DFT results

Formula & Space group & Case & Theory & Fractional contribution of the wave-like channel to κ$_{ph}$ at T = 300 K from the BTE using a machine-learning potential (MLP) [%] & Four-phonon scattering fraction for heat-carrying phonons at 300 K (BTE, MLIP) [%] & Mean free path above which phonons carry half of the heat at 300 K (Boltzmann transport, machine-learned potential) [nm] & Phonon thermal conductivity along a at 300 K from the BTE with MLIP force constants [W/(m K)] & Lattice thermal conductivity κ$_{b}$ at 300 K from BTE calculations with an ML potential [W/(m K)] & c-axis lattice thermal conductivity at 300 K from the Boltzmann transport equation with a machine-learned potential [W/(m K)] & lab value \\
\hline
beryllium nitride & Ia$\bar{3}$, No. 206 & temperature: 300 & Boltzmann equation in PET-MAD, on a structure that the potential relaxed and DFT didn't & 10.45 & 2.2 & 70.4 & 43.41 & 43.41 & 43.41 & - \\
W$_{2}$HfN$_{4}$ & Pnnm, No. 58 & temperature: 300 & Boltzmann equation in PET-MAD, on a structure that the potential relaxed and DFT didn't & 0.44 & 5.5 & 64.8 & 15.91 & 30.22 & 55.09 & - \\
Re$_{2}$WZrN$_{6}$ & Ama2, No. 40 & temperature: 300 & Boltzmann equation in PET-MAD, on a structure that the potential relaxed and DFT didn't & 0.46 & 3.4 & 97.5 & 17.28 & 43.33 & 46.00 & - \\
Al$_{3}$CuK$_{2}$Te$_{6}$ & C2/c, No. 15 & temperature: 300 & Boltzmann equation in PET-MAD, on a structure that the potential relaxed and DFT didn't & 46.70 & 16.5 & 2.4 & 0.49 & 0.43 & 0.25 & - \\
ThLa$_{2}$O$_{4}$S & R$\bar{3}$m, No. 166 & temperature: 300 & Boltzmann equation in PET-MAD, on a structure that the potential relaxed and DFT didn't & 3.16 & 4.0 & 25.5 & 7.68 & 7.68 & 3.94 & - \\
Be$_{4}$ZnTe$_{5}$ & I$\bar{4}$m2, No. 119 & temperature: 300 & Boltzmann equation in PET-MAD, on a structure that the potential relaxed and DFT didn't & 0.52 & 8.9 & 125.4 & 31.93 & 31.93 & 17.59 & - \\
In$_{12}$PbBaTe$_{20}$ & C2, No. 5 & temperature: 300 & Boltzmann equation in PET-MAD, on a structure that the potential relaxed and DFT didn't & 12.94 & 9.4 & 58.8 & 0.75 & 0.44 & 0.69 & - \\
LiNbTeSe & P63mc & temperature: 300 & Boltzmann equation in PET-MAD, on a structure that the potential relaxed and DFT didn't & 0.95 & 8.6 & 29.1 & 9.14 & 9.14 & 2.25 & - \\
Sn$_{6}$Cu$_{6}$Pb$_{3}$Ca$_{3}$Ba$_{6}$Sb$_{2}$S$_{32}$ & R3, No. 146 & temperature: 300 & Boltzmann equation in PET-MAD, on a structure that the potential relaxed and DFT didn't & 68.99 & 16.3 & 10.0 & 0.34 & 0.34 & 0.33 & - \\
magnesium selenide & P4$_{2}$/mnm, No. 136 & temperature: 300 & Boltzmann equation in PET-MAD, on a structure that the potential relaxed and DFT didn't & 0.88 & 11.8 & 47.1 & 8.78 & 8.78 & 12.23 & - \\
ordered MgSe$_{0.5}$S$_{0.5}$ & P$\bar{4}$m2, No. 115 & temperature: 300 & Boltzmann equation in PET-MAD, on a structure that the potential relaxed and DFT didn't & 0.40 & 10.4 & 106.5 & 23.48 & 23.48 & 18.27 & - \\
bismuth orthosilicate & I$\bar{4}$3d, No. 220 & temperature: 300 & Boltzmann equation in PET-MAD, on a structure that the potential relaxed and DFT didn't & 17.56 & 13.4 & 58.4 & 2.35 & 2.35 & 2.35 & thermal conductivity = 2.82 W/(m K) (ceramic, sintered tape), thermal conductivity = 3.29 W/(m K) (single crystal, 298 K, thermal diffusivity and specific heat) \\
LuHfZr$_{4}$GeTaO$_{16}$ & P222$_{1}$, No. 17 & temperature: 300 & Boltzmann equation in PET-MAD, on a structure that the potential relaxed and DFT didn't & 34.56 & 6.6 & 6.7 & 2.62 & 1.46 & 1.94 & - \\
In2Si2O7 & Fd-3m & temperature: 300 & Boltzmann equation in PET-MAD, on a structure that the potential relaxed and DFT didn't & 24.95 & 7.2 & 3.8 & 3.94 & 3.94 & 3.94 & - \\
Si$_{3}$As$_{4}$ & C2/m, No. 12 & temperature: 300 & Boltzmann equation in PET-MAD, on a structure that the potential relaxed and DFT didn't & 0.40 & 8.0 & 105.9 & 4.97 & 33.03 & 8.04 & - \\
RaSe & Fm-3m & temperature: 300 & Boltzmann equation in PET-MAD, on a structure that the potential relaxed and DFT didn't & 4.64 & 18.1 & 9.5 & 1.37 & 1.37 & 1.37 & - \\
VCrMgF$_{6}$ & Pmn2$_{1}$, No. 31 & temperature: 300 & Boltzmann equation in PET-OMat, on a structure that the potential relaxed and DFT didn't & 11.91 & 10.9 & 9.6 & 9.26 & 2.48 & 3.97 & - \\
Al$_{4}$GeO$_{8}$ & P$\bar{4}$m2, No. 115 & temperature: 300 & Boltzmann equation in PET-MAD, on a structure that the potential relaxed and DFT didn't & 1.16 & 1.8 & 94.8 & 30.89 & 30.89 & 27.28 & - \\
Zr$_{2}$Hf$_{2}$HgSr$_{2}$BaO$_{12}$ & C2, No. 5 & temperature: 300 & Boltzmann equation in PET-MAD, on a structure that the potential relaxed and DFT didn't & 37.69 & 9.9 & 2.6 & 1.79 & 1.77 & 1.70 & - \\
BiTlTeS & R3m, No. 160 & temperature: 300 & Boltzmann equation in PET-MAD, on a structure that the potential relaxed and DFT didn't & 16.12 & 17.1 & 6.5 & 0.94 & 0.94 & 0.57 & - \\
GaZn$_{2}$O$_{2}$N & P3m1, No. 156 & temperature: 300 & Boltzmann equation in PET-MAD, on a structure that the potential relaxed and DFT didn't & 0.49 & 9.1 & 159.6 & 45.60 & 45.60 & 31.12 & - \\
PtPdS$_{2}$ & Pmmm, No. 47 & temperature: 300 & Boltzmann equation in PET-MAD, on a structure that the potential relaxed and DFT didn't & 0.07 & 8.1 & 129.8 & 38.91 & 54.23 & 35.28 & - \\
Be$_{4}$TeO$_{7}$ & F$\bar{4}$3m, No. 216 & temperature: 300 & Boltzmann equation in PET-MAD, on a structure that the potential relaxed and DFT didn't & 0.99 & 3.8 & 135.0 & 67.04 & 67.04 & 67.04 & - \\
TlPbCuGeO4 & P21/c & temperature: 300 & Boltzmann equation in PET-MAD, on a structure that the potential relaxed and DFT didn't & 44.15 & 19.6 & 3.7 & 0.53 & 0.42 & 0.38 & - \\
CdCu$_{2}$O$_{4}$ & I4$_{1}$/a, No. 88 & temperature: 300 & Boltzmann equation in PET-MAD, on a structure that the potential relaxed and DFT didn't & 4.53 & 5.2 & 44.2 & 8.08 & 8.08 & 8.48 & - \\
MgZnSeS & P3m1 & temperature: 300 & Boltzmann equation in PET-MAD, on a structure that the potential relaxed and DFT didn't & 0.72 & 10.1 & 77.3 & 17.77 & 17.77 & 8.28 & - \\
Cs2TlGaTe4 & C2 & temperature: 300 & Boltzmann equation in PET-MAD, on a structure that the potential relaxed and DFT didn't & 25.27 & 20.1 & 3.9 & 0.25 & 0.22 & 0.42 & - \\
W$_{24}$HfO$_{50}$ & P3, No. 143 & temperature: 300, grain: 50 & Boltzmann equation in PET-MAD, on a structure that the potential relaxed and DFT didn't & 5.55 & 1.5 & 222.8 & 13.00 & 13.00 & 17.16 & - \\
Be$_{2}$GeO$_{4}$ & I$\bar{4}$2d, No. 122 & temperature: 300 & Boltzmann equation in PET-MAD, on a structure that the potential relaxed and DFT didn't & 1.06 & 1.9 & 121.7 & 50.58 & 50.58 & 52.51 & - \\
lithium cuprate & Immm, No. 71 & temperature: 300 & Boltzmann equation in PET-OMat, on a structure that the potential relaxed and DFT didn't & 2.00 & 6.0 & 23.2 & 11.82 & 22.64 & 13.64 & - \\
Cs$_{3}$AsTe$_{3}$ & C2/c, No. 15 & temperature: 300 & Boltzmann equation in PET-MAD, on a structure that the potential relaxed and DFT didn't & 55.06 & 16.4 & 4.0 & 0.20 & 0.16 & 0.21 & - \\
ZnCo2O4 & Fd-3m & temperature: 300 & Boltzmann equation in PET-MAD, on a structure that the potential relaxed and DFT didn't & 1.45 & 4.1 & 174.3 & 54.72 & 54.72 & 54.72 & - \\